Calculated properties

According to vdW-DF2, CoPt3 (space group Pm-3m) has an elastic constant C33 of 214 GPa, an elastic constant C44 of 68.0 GPa and an elastic constant C66 of 68.0 GPa. In the lab, CoPt3 (Pm-3m) shows a C44 of 102 GPa (L12 ordered (Cu3Au type), single crystal, 300 K, inelastic neutron scattering). According to optB86b-vdW, NiO (space group Fm-3m, No. 225) (remark: without LO-TO splitting) has a top optical phonon of 358 cm⁻¹. Measurements on it find a highest zone-centre phonon of 399 cm⁻¹ (at room temperature, by infrared reflectivity, on a single crystal). According to revPBE, UN (space group Fm-3m, No. 225) has a net moment of 0.69 μB per atom. At the PBEsol with its own U and V level, lanthanum orthoferrite (LaFeO3) (geometry optimized at the r²SCAN+U level) shows a calculated band gap of 3.11 eV. According to RPBE, A15 Nb3Au has a net moment of 0.00 μB per atom. According to HSEsol, BaGa2Ge2O8 (space group P21/c, No. 14) has an electronic permittivity of 2.77. At the rVV10 level, CeRu2Si2 (space group I4/mmm, No. 139) shows a net moment of 0.00 μB per atom. According to r²SCAN0, heazlewoodite (Ni3S2) has a lattice constant a of 6.003 Å and a lattice constant c of 7.445 Å. Experiment gives it a = 5.746, c = 7.134 Å (heazelwoodite, rhombohedral). According to r²SCANh, LaCoGe3 (space group I4mm) has a spin moment of Co of 0.00 μB. At the r²SCAN+D4 level, fcc Ca (space group Fm-3m, No. 225) shows an isotropic shear modulus of 8.98 GPa, an isotropic Young's modulus of 23.4 GPa, an isotropic Poisson's ratio of 0.303, an elastic constant C11 of 24.5 GPa, an elastic constant C12 of 17.4 GPa and an elastic constant C13 of 17.4 GPa. In the lab, it shows a shear modulus of 7.85 GPa (fcc (A1)), a Young's modulus of 19.5 GPa, a Poisson's ratio of 0.31 (348 K), a C11 of 22.8 GPa (single crystal) and a C12 of 18 GPa. At the MS2 level, SrIn2As2 (space group P63/mmc) shows a calculated band gap of 0.00 eV. According to RPA, RhPb (space group P6/mmm, No. 191) (with r2SCAN cell and atomic positions) has an energy of formation of -0.13 eV per atom. Experiment gives RhPb (P6/mmm) a formation enthalpy of -33 kJ/mol (high-temperature direct synthesis calorimetry).